Computed values

With vdW-DF3-opt2, we obtain for face-centered cubic elemental lead a V/N of 31.0 Å³/atom. In experiments on Pb (Fm-3m), the volume is 30.33 Å³/atom (diffraction). With r²SCAN, we obtain for Na$_{3}$Li(SO$_{4}$)$_{2}$·6H$_{2}$O (R3c, no. 161) a polycrystalline shear modulus G of 16.0 GPa, a Young's modulus (isotropic average) of 41.6 GPa, an isotropic Poisson ratio ν of 0.297, a c$_{11}$ of 57.7 GPa, a c$_{12}$ of 23.9 GPa and a c$_{13}$ of 21.5 GPa.